Calculations on In2Ga2AsSb3 (No. 156) with Hartree-Fock yield a volume of 31.6 Å³ per atom.
Calculations on W3Mo5 (C2) with EAM (force field) yield a volume of 15.8 Å³ per atom.
With PET-OMat-S (machine-learned potential), we obtain for Cs2Te (No. 225) a volume of 61.0 Å³ per atom.
Calculations on ZrSn2S2Se4 (C2/m) (at 0.5 GPa) with HSE06+D3(BJ) yield a volume of 23.3 Å³ per atom.
With DFT-PBEsol, we obtain for In4P3Sb (No. 38) (+1.5% (100) biaxial strain) a volume of 28.1 Å³ per atom.
Calculations on CoAuSn (No. 139) with AM05 yield a volume of 16.7 Å³ per atom.
With HSE12, we obtain for Y2LuAuZn2 (No. 164) a volume of 22.7 Å³ per atom.
With r²SCAN+rVV10, we obtain for HgSnGaF6 (P3) a volume of 14.0 Å³ per atom.
With DFT-r2SCAN, we obtain for MgLa3O (No. 221) a volume of 26.9 Å³ per atom.
With DFT-r2SCAN, we obtain for Na3LiBe2S4 (No. 8) a volume of 17.5 Å³ per atom.
With DFT-HSE06, we obtain for Zr2Ti2SiGe (No. 74) a volume of 17.7 Å³ per atom.
With DFT-HSE06, we obtain for FrAgF5 (C2/m) (+1% biaxial strain in the (010) plane) a volume of 19.9 Å³ per atom.
With BEEF-vdW, we obtain for MoGe (No. 198) a volume of 15.7 Å³ per atom.
Calculations on Ti3Ru2Au (No. 123) with PET-OMAD-S (machine-learned potential) yield a volume of 15.0 Å³ per atom.
Calculations on SrLuCuSe3 (No. 63) with DFT-HSE06 yield a volume of 24.0 Å³ per atom.
With PET-OMAD-S (machine-learned potential), we obtain for Sc2O2S (No. 164) a volume of 13.2 Å³ per atom. As measured, Sc2O2S (P63/mmc) has a volume of 13.43 Å³/atom (diffraction).